* tetragonal CdZnS$_{2}$ (#115): a hybrid's calculation of manganese's light (HSE06 ΔSCF on r²SCAN+U's structure, scaled to measurement) photon energy of Mn(II) emission 2.176 eV